Cd6SeSTe4 (Cm) | PBE | cell volume per atom: 33.3 Å³/atom
CeAgCuGe2 (I-4m2) | PBE | cell volume per atom: 19.3 Å³/atom
IrAl3 (P63/mmc) | PBE | cell volume per atom: 15.6 Å³/atom
ordered Sr0.6Ca0.4O (C2/m) | rigid-ion Morse (force field) | cell volume per atom: 15.6 Å³/atom
3R-molybdenum(IV) selenide | PET-OMAD-S+D3(BJ) (machine-learned potential) | cell volume per atom: 18.6 Å³/atom
sphalerite (zinc monosulfide) | PBEsol | cell volume per atom: 19.2 Å³/atom [observed: volume = 19.78 Å³/atom (diffraction)]
Ca4PSbO (I4mm) | PBEsol | cell volume per atom: 23.2 Å³/atom
PtPdGe2 (Pmn21) | r²SCAN | cell volume per atom: 16.3 Å³/atom
RbMgCl3 (rubidium magnesium trichloride) (P63/mmc) | PBE | cell volume per atom: 28.2 Å³/atom
ZrTa3Si2Ge2 (Fmmm) | PET-OMAD-S (machine-learned potential) | cell volume per atom: 16.5 Å³/atom
zinc-blende ZnSe | r²SCAN | cell volume per atom: 22.7 Å³/atom [observed: volume = 22.55 Å³/atom (diffraction)]
Cu (copper) (Fm-3m) | CHGNet 0.3.0 (machine-learned potential) | cell volume per atom: 11.8 Å³/atom [observed: volume = 11.60 Å³/atom (diffraction)]
Sn5Si4C3 (Cm) | MACE-MPA-0 (machine-learned potential) | cell volume per atom: 19.9 Å³/atom
Ta3NbAsP3 (Cm) | PBE | cell volume per atom: 16.3 Å³/atom
VMn7CN (P4/mmm) | LDA (remark: doubtful) | cell volume per atom: 10.0 Å³/atom
Ta6CN2 (P312) | PBEsol | cell volume per atom: 13.2 Å³/atom